DFT results

With HSE06 hybrid DFT, we obtain for Ga3AlP2Sb2 (space group P3m1) (on the lattice of Ga3AlP2As2) a computed lowest direct band-gap energy E_dir of 0.484 eV.

Calculations on LaAuO (lanthanum gold oxide) (space group P4/nmm) with B3LYP yield a computed lowest direct band-gap energy E_dir of 1.549 eV.

Calculations on Zn7S4Te3 (space group R3m) with HISS yield a computed lowest direct band-gap energy E_dir of 1.488 eV.

With DFT-LDA, we obtain for InGa2As3 (indium gallium arsenide) (space group P63mc) (on the lattice of InGa2P3) a computed lowest direct band-gap energy E_dir of 0.465 eV.

Calculations on GaAlSe3 (gallium aluminum selenide) (space group R32) with r2SCAN0 yield a computed lowest direct band-gap energy E_dir of 1.953 eV.

With HSE06 hybrid DFT, we obtain for Mg6S5Te (space group Cm) a computed lowest direct band-gap energy E_dir of 2.673 eV.

Calculations on In2Se5S (space group P1) (+1% uniaxial strain along [001]) with HSE06+D3(BJ) yield a computed lowest direct band-gap energy E_dir of 1.476 eV, a strain energy of 0.270 meV per atom and a uniaxial normal stress (compression negative) of 0.315 GPa.

Calculations on NbVO5 (niobium vanadium oxide) (space group Pmn21) (+0.8% biaxial strain in the (001) plane) with HSE06 hybrid DFT yield a computed lowest direct band-gap energy E_dir of 3.611 eV.

With GW (G₀W₀@PBEsol), we obtain for alpha-beryllium sulfate a computed lowest direct band-gap energy E_dir of 10.51 eV.

When CaF2 (Fm-3m) is measured, the smallest direct gap is 12.1 eV (far-UV reflectance). Calculations on PbCl2-type calcium fluoride with HSE06 hybrid DFT yield a computed lowest direct band-gap energy E_dir of 9.832 eV.

With HSE06 hybrid DFT, we obtain for InGaB2N4 (space group I-42m) (+1.6% uniaxial strain along [001]) a computed lowest direct band-gap energy E_dir of 3.155 eV.

Calculations on Tl2CdZnF6 (thallium cadmium zinc fluoride) (space group Fm-3m) (on the lattice of Cs2CdZnF6) with HSE06 hybrid DFT yield a computed lowest direct band-gap energy E_dir of 5.267 eV.

With HSE06+D3(BJ), we obtain for PoTeSe4 (space group P2/m) (+3.6% shear strain between [100] and [010]) a computed lowest direct band-gap energy E_dir of 0.610 eV.

Calculations on CsAgC2 (cesium silver carbide) (space group P42/mmc) with DFT-LDA yield a computed lowest direct band-gap energy E_dir of 2.393 eV.

Experimentally, GaAs0.75Sb0.25 (alloy, F-43m) has a band gap of 1.08 eV (film, 300 K, photoemission). Calculations on Ga4As3Sb (space group P-4m2) with r2SCAN meta-GGA yield a computed lowest direct band-gap energy E_dir of 0.536 eV.

With HISS, we obtain for Mg2YBiO6 (magnesium yttrium bismuth oxide) (space group R3) a computed lowest direct band-gap energy E_dir of 4.833 eV.

With M06-SX, we obtain for YPb2NbO6 (yttrium lead niobium oxide) (space group C2/m) a computed lowest direct band-gap energy E_dir of 3.502 eV.

With LAK, we obtain for Li3AgCl4 (lithium silver chloride) (space group R3m) (+1% biaxial strain in the (0001) plane) a computed lowest direct band-gap energy E_dir of 3.261 eV.

With HSE06 hybrid DFT, we obtain for GaAl4N5 (gallium aluminum nitride) (space group I4/m) (+1.5% uniaxial strain along [001], other dimensions held) a computed lowest direct band-gap energy E_dir of 5.082 eV.

Calculations on Ga6PAs5 (space group P3m1) with DFT (PBEsol) yield a computed lowest direct band-gap energy E_dir of 0.571 eV.

Calculations on BaMg2Sb2 (barium magnesium antimonide) (space group I4/mmm) with DFT-LDA yield a computed lowest direct band-gap energy E_dir of 0.382 eV.

With HSE06+D3, we obtain for GeH3Cl (space group Cmc21) (at 1.5 GPa) a computed lowest direct band-gap energy E_dir of 6.147 eV.

Calculations on CsCl-type cesium auride (space group Pm-3m) with sX-LDA yield a computed lowest direct band-gap energy E_dir of 1.270 eV.

Calculations on In2AlN3 (indium aluminum nitride) (space group P-3m1) (at 3 GPa) with HSE06 hybrid DFT yield a computed lowest direct band-gap energy E_dir of 2.418 eV.